Computed values

| Formula | Space group | System | Functional | Remark | Result | experiment |
|---|---|---|---|---|---|---|
| VC (vanadium carbide) | Fm-3m, cubic | lattice fixed to that of TaC | PET-OMat-S (machine-learned potential) | - | G_Hill 85.53 GPa; VRH Young's modulus 205.9 GPa; single-crystal elastic constant C11 171.2 GPa; single-crystal elastic constant C12 88.25 GPa; single-crystal elastic constant C44 138.3 GPa; Poisson's ratio (Voigt–Reuss–Hill average) 0.204 | unstrained VC (B1, Fm-3m): Young's modulus = 434 GPa; unstrained VC (cubic, Fm-3m): Poisson's ratio = 0.22 |
| L12 Pd3Fe | - | - | MACE-MPA-0 (machine-learned potential) | - | G_Hill 80.30 GPa; VRH Young's modulus 208.4 GPa; single-crystal elastic constant C11 237.5 GPa; single-crystal elastic constant C12 138.3 GPa; single-crystal elastic constant C44 110.9 GPa; Poisson's ratio (Voigt–Reuss–Hill average) 0.297 | C11 = 206 GPa (L12 ordered (Cu3Au type), 80 K), C44 = 90 GPa (L12 ordered (Cu3Au type), 80 K) |
| Al2NP | P-4m2, tetragonal | - | PBE | - | G_Hill 62.70 GPa; VRH Young's modulus 159.8 GPa; single-crystal elastic constant C11 201.6 GPa; single-crystal elastic constant C12 63.41 GPa; single-crystal elastic constant C13 94.42 GPa; single-crystal elastic constant C33 157.2 GPa | - |
| MgGeN2 (magnesium germanium nitride) | R3m, rhombohedral | - | revPBE+D3(BJ) | - | G_Hill 63.33 GPa; VRH Young's modulus 163.6 GPa; single-crystal elastic constant C11 245.9 GPa; single-crystal elastic constant C12 88.81 GPa; single-crystal elastic constant C13 53.52 GPa; single-crystal elastic constant C33 297.4 GPa | - |
| SnGe3Si2N8 | Pm, monoclinic | - | MACE-MPA-0 (machine-learned potential) | - | G_Hill 68.45 GPa; VRH Young's modulus 178.3 GPa; Poisson's ratio (Voigt–Reuss–Hill average) 0.303; HV (empirical estimate) 10.34 GPa; longitudinal acoustic velocity (polycrystalline average) 7.116 km/s; vt (polycrystal) 3.786 km/s | - |
| Sr2ZrRuO6 | C2/m, monoclinic | - | MACE-MPA-0 (machine-learned potential) | - | G_Hill 54.32 GPa; VRH Young's modulus 145.8 GPa; Poisson's ratio (Voigt–Reuss–Hill average) 0.342; longitudinal acoustic velocity (polycrystalline average) 6.294 km/s; vt (polycrystal) 3.084 km/s; Debye temperature derived from elastic moduli 433.4 K | - |
| Sc2InAlN4 | C2/m | - | PBE | - | G_Hill 117.2 GPa; VRH Young's modulus 292.4 GPa; Poisson's ratio (Voigt–Reuss–Hill average) 0.247; longitudinal acoustic velocity (polycrystalline average) 8.083 km/s; vt (polycrystal) 4.683 km/s | - |
| MnFePtNi5 | Pmmm, orthorhombic | - | MACE-MPA-0 (machine-learned potential) | - | G_Hill 99.16 GPa; VRH Young's modulus 255.6 GPa; Poisson's ratio (Voigt–Reuss–Hill average) 0.289; longitudinal acoustic velocity (polycrystalline average) 5.680 km/s; vt (polycrystal) 3.095 km/s; Debye temperature derived from elastic moduli 448.7 K | - |
| YPb2 | P6/mmm, hexagonal | - | PET-MAD-S 1.6 (machine-learned potential) | - | G_Hill 9.36 GPa; VRH Young's modulus 26.59 GPa; single-crystal elastic constant C11 78.49 GPa; single-crystal elastic constant C12 68.42 GPa; single-crystal elastic constant C13 38.01 GPa; single-crystal elastic constant C33 70.28 GPa | - |
| ErTaC2 | R-3m, rhombohedral | - | SevenNet-0 (machine-learned potential) | - | G_Hill 100.3 GPa; VRH Young's modulus 256.7 GPa; single-crystal elastic constant C11 310.6 GPa; single-crystal elastic constant C12 106.2 GPa; single-crystal elastic constant C13 145.2 GPa; single-crystal elastic constant C33 346.5 GPa | - |
| Sc2InY2N5 | Immm, orthorhombic | - | PET-MAD-S 1.6 (machine-learned potential) | - | G_Hill 122.4 GPa; VRH Young's modulus 296.2 GPa; Poisson's ratio (Voigt–Reuss–Hill average) 0.210; longitudinal acoustic velocity (polycrystalline average) 7.587 km/s; vt (polycrystal) 4.596 km/s; Debye temperature derived from elastic moduli 643.6 K | - |
| Ru2PtNi | P3m1, trigonal | - | SevenNet-0 (machine-learned potential) | - | G_Hill 64.59 GPa; VRH Young's modulus 180.9 GPa; single-crystal elastic constant C11 391.0 GPa; single-crystal elastic constant C12 268.7 GPa; single-crystal elastic constant C13 238.2 GPa; single-crystal elastic constant C33 450.5 GPa | - |
| Sc2InGaS6 | R3 | - | SevenNet-0 (machine-learned potential) | - | G_Hill 24.57 GPa; VRH Young's modulus 66.56 GPa; single-crystal elastic constant C11 113.4 GPa; single-crystal elastic constant C12 65.30 GPa; single-crystal elastic constant C13 55.06 GPa; single-crystal elastic constant C33 109.8 GPa | - |
| Co3Ir2Si10 | R-3m, rhombohedral | - | PET-OMat-S (machine-learned potential) | - | G_Hill 51.04 GPa; VRH Young's modulus 137.7 GPa | - |
| WSi3O8 | C2/m, monoclinic | - | PBE | doubtful | G_Hill 166.5 GPa; VRH Young's modulus 412.5 GPa; Poisson's ratio (Voigt–Reuss–Hill average) 0.239; longitudinal acoustic velocity (polycrystalline average) 8.892 km/s; vt (polycrystal) 5.208 km/s; Debye temperature derived from elastic moduli 828.7 K | - |
| InGa2SbN4 | P-42m, tetragonal | - | SevenNet-l3i5 (machine-learned potential) | - | G_Hill 34.19 GPa; VRH Young's modulus 95.09 GPa; single-crystal elastic constant C11 190.3 GPa; single-crystal elastic constant C12 113.5 GPa; single-crystal elastic constant C13 123.4 GPa; single-crystal elastic constant C33 203.2 GPa | - |
| MnFePd3Pt3 | Amm2 | - | PET-OMat-S (machine-learned potential) | - | G_Hill 68.21 GPa; VRH Young's modulus 180.8 GPa | - |
| BaSrHf2O6 | Fm-3m | - | PBEsol | - | G_Hill 108.5 GPa; VRH Young's modulus 269.9 GPa; single-crystal elastic constant C11 363.9 GPa; single-crystal elastic constant C12 81.20 GPa; single-crystal elastic constant C44 90.81 GPa | - |
| GeSi4C5 | R3m, rhombohedral | - | GFN1-xTB (tight binding) | - | G_Hill 131.6 GPa; VRH Young's modulus 322.8 GPa; single-crystal elastic constant C11 396.5 GPa; single-crystal elastic constant C12 110.7 GPa; single-crystal elastic constant C13 84.03 GPa | - |
| Co3Al5 | Pm, monoclinic | - | PET-OMat-S (machine-learned potential) | - | G_Hill 46.30 GPa; VRH Young's modulus 124.6 GPa | - |
| Mg5Se4Te | Imm2, orthorhombic | - | PET-OMAD-S (machine-learned potential) | - | G_Hill 12.82 GPa; VRH Young's modulus 35.01 GPa; Poisson's ratio (Voigt–Reuss–Hill average) 0.365; longitudinal acoustic velocity (polycrystalline average) 4.205 km/s; vt (polycrystal) 1.936 km/s; Debye temperature derived from elastic moduli 215.3 K | - |
| Ag (silver) | - | - | MACE-MPA-0 (machine-learned potential) | - | G_Hill 26.23 GPa; VRH Young's modulus 71.15 GPa; single-crystal elastic constant C11 100.3 GPa; single-crystal elastic constant C12 73.51 GPa; single-crystal elastic constant C44 40.98 GPa | shear modulus = 28 GPa (fcc), Young's modulus = 76 GPa (fcc, 293 K), C11 = 123 GPa, C12 = 92 GPa (fcc), C44 = 46.12 GPa (single crystal, 293 K, adiabatic) |
| In3GaN3As | Amm2, orthorhombic | - | PET-OMAD-S (machine-learned potential) | - | G_Hill 40.39 GPa; VRH Young's modulus 107.6 GPa; Poisson's ratio (Voigt–Reuss–Hill average) 0.332; HV (empirical estimate) 6.099 GPa; longitudinal acoustic velocity (polycrystalline average) 4.992 km/s; vt (polycrystal) 2.506 km/s | - |
| RuNiCu2Al4 | Pmmm, orthorhombic | - | PET-OMat-S (machine-learned potential) | - | G_Hill 67.18 GPa; VRH Young's modulus 175.1 GPa; Poisson's ratio (Voigt–Reuss–Hill average) 0.303; longitudinal acoustic velocity (polycrystalline average) 6.140 km/s; vt (polycrystal) 3.265 km/s; Debye temperature derived from elastic moduli 461.9 K | - |